DFT results

[B3LYP] TiOBr in Pmmn (remark: it relaxed far from the starting structure): unit cell dimension a = 3.573 Å, lattice parameter b = 3.791 Å, lattice constant c = 13.093 Å; vs measured: a = 3.485 Å (short in-plane axis, on the paper's own axes)
[LAK] L12 Pd3Fe: mean atomic volume = 15.4 A^3/atom
[rev-vdW-DF2] rock-salt EuSe in Fm-3m (remark: the same as without the splitting, since it is a metal in rev-vdW-DF2): top Γ-point phonon frequency ν_max with the long-range dipole-dipole (LO-TO) correction = 145 cm^-1; vs measured: zone-centre LO phonon 182 cm⁻¹ (face centered cubic)
[AM05] bixbyite In2O3 in Ia-3: unit cell dimension a = 10.167 Å; vs measured: a = 10.121 Å (cubic bixbyite, single crystal, melt-grown)
[PET-OMat (a learned potential that was trained on PBE), at its own relaxed structure and not DFT's] Heusler AlHfNi2: mean atomic volume = 14.0 A^3/atom
[r2SCAN+rVV10] NdB4 in P4/mbm: mean atomic volume = 10.7 A^3/atom; vs measured: volume 10.56 Å³/atom (diffraction)
[vdW-DF-cx] WK2O4 in C2/m: enthalpy of formation = -2.27 eV per atom; vs measured: formation enthalpy -1581 kJ/mol
[revTPSS] YCrO4 in I41/amd: unit cell dimension a = 7.151 Å, lattice constant c = 6.245 Å; vs measured: a = 7.112, c = 6.251 Å (diffraction)
[B3LYP] cubic SrF2: enthalpy of formation = -4.26 eV per atom; vs measured: formation enthalpy -1215 kJ/mol (298 K)
[BLYP] orthorhombic PdSe2 in Pbca (remark: it relaxed far from the starting structure): enthalpy of formation = -0.30 eV per atom
[PBE0] CoCO3 in R-3c: K0 = 129 GPa; vs measured: bulk modulus 125 GPa
[HSE06] Heusler SnZrNi2: mean atomic volume = 15.3 A^3/atom; vs measured: volume 15.45 Å³/atom (diffraction)
[LDA] SbF3 in Ama2: enthalpy of formation = -2.50 eV per atom; vs measured: formation enthalpy -915.5 kJ/mol (orthorhombic, 298 K)
[G0W0@HSE06] vacancy-ordered double perovskite SnRb2Br6, geometry: r2SCAN-rVV10: calculated Eg = 3.71 eV
[HISS] Li6Rb5B11O22 in C2, r²SCAN-relaxed geometry: calculated min. direct gap = 7.11 eV
[revPBE] hexagonal GaInO3 in P6_3/mmc: unit cell dimension a = 3.385 Å, lattice constant c = 12.296 Å; vs measured: a = 3.31, c = 12.039 Å (database record of J. Inorg. Nucl. Chem. 30)
[PBE+D3] corundum-type Nb2Co4O9 (remark: D3 may have made this false; in its own antiferromagnetic order): magnetic moment per atom = 0.00 Bohr magnetons per atom
[MACE-MPA-0 (a learned potential that was trained on PBE), at its own relaxed structure and not DFT's] hexagonal CuS: mean atomic volume = 17.1 A^3/atom; vs measured: volume 17.04 Å³/atom (diffraction)
[r2SCAN+D4] 1T-NiTe2: enthalpy of formation = -0.24 eV per atom; vs measured: formation enthalpy -21 kcal/mol (298 K)
[r2SCAN] defect chalcopyrite Ga2HgS4 in I-4: unit cell dimension a = 5.590 Å, lattice constant c = 10.262 Å; vs measured: a = 5.5 Å
[AM05] bcc Ba: single-crystal elastic constant C33 = 11.7 GPa, single-crystal elastic constant C44 = 10.8 GPa, single-crystal elastic constant C66 = 10.8 GPa; vs measured: C44 10 GPa (bcc)
[optB88-vdW] Re4Si7 in Cm: enthalpy of formation = -0.28 eV per atom
[r2SCAN] Sn2ZnNa2S6 in Fdd2: calculated Eg = 2.19 eV; vs measured: band gap 2.71 eV (orthorhombic)
[r2SCAN+D3] scheelite-type NaIO4 in I41/a (remark: of the electrons alone, at long wavelengths): real part of the refractive index = 1.74, Δn = 0.0495; vs measured: refractive index 1.743 (H0_4, tetragonal, at 589 nm, along c)